Calculated properties

hybrid DFT (HSE06) predicts that HgCu2SiS2Te2 (space group No. 42) has an average volume per atom of 23.8 Å³/atom.
r2SCAN+D3(BJ) gives VB3 (space group No. 166) an average volume per atom of 7.7 Å³/atom.
SevenNet-0 (machine-learned potential) predicts that Ti3Ru2Rh (space group P4/mmm) has an average volume per atom of 14.8 Å³/atom.
hybrid DFT (HSE06) predicts that Cd2CaSrP3 (space group No. 8) has an average volume per atom of 23.5 Å³/atom.
DFT (r2SCAN) predicts that InZn2Au2 (space group No. 127) has an average volume per atom of 17.9 Å³/atom.
hybrid DFT (HSE06) gives PbSnO3 (space group R-3c) an average volume per atom of 13.4 Å³/atom. Experimentally, PbSnO3 (Fd-3m) has a volume of 15.39 Å³/atom (diffraction).
MACE-MPA-0 (machine-learned potential) predicts that Pt5Fe4 (space group No. 139) has an average volume per atom of 14.4 Å³/atom.
PET-OMat-S (machine-learned potential) gives FeNi3 (space group No. 129) an average volume per atom of 11.0 Å³/atom. Experiment gives FeNi3 (Pm-3m) a volume of 11.14 Å³/atom (diffraction).
PET-OMat-S (machine-learned potential) predicts that BiSnSe3 (space group No. 11) has an average volume per atom of 30.1 Å³/atom.
DFT (r2SCAN) predicts that Sr4Al5Ga (space group Amm2) has an average volume per atom of 30.0 Å³/atom.
r2SCAN+D3(BJ) predicts that CuMoTi (space group No. 129) has an average volume per atom of 14.2 Å³/atom.
DFT (LDA) gives SnScTe (space group No. 129) an average volume per atom of 23.5 Å³/atom.
PET-OMat-S (machine-learned potential) predicts that AlZnNi4 (space group No. 12) has an average volume per atom of 11.6 Å³/atom.
DFT-PBEsol predicts that half-Heusler BiNiSc has an average volume per atom of 19.5 Å³/atom.
DFT (r2SCAN) predicts that In3AlAsSb3 (space group Cm) has an average volume per atom of 32.1 Å³/atom.
DFT (r2SCAN) predicts that AlNiSc2 (space group No. 123) has an average volume per atom of 17.5 Å³/atom.
r2SCAN+rVV10 gives Ga5AlTe6 (space group No. 8) an average volume per atom of 30.6 Å³/atom.
DFT (r2SCAN) gives Y3RhNi (space group P21/m) an average volume per atom of 23.0 Å³/atom.
DFT-PBEsol gives Pd2Ni2AgIn5 (space group P3m1) an average volume per atom of 18.2 Å³/atom.
hybrid DFT (HSE06) predicts that Sr2InGa3O8 (space group R-3m) has an average volume per atom of 13.1 Å³/atom.
hybrid DFT (HSE06) predicts that BiCdRbCl6 (space group No. 149) has an average volume per atom of 34.3 Å³/atom.
DFT-PBEsol gives BiIn2SbS4 (space group No. 10) an average volume per atom of 24.7 Å³/atom.
SevenNet-l3i5 (machine-learned potential) predicts that Lu4Sr2BaO9 (space group No. 155) has an average volume per atom of 15.8 Å³/atom.
DFT (r2SCAN) predicts that Sc4AsTe4 (space group No. 87) has an average volume per atom of 26.9 Å³/atom.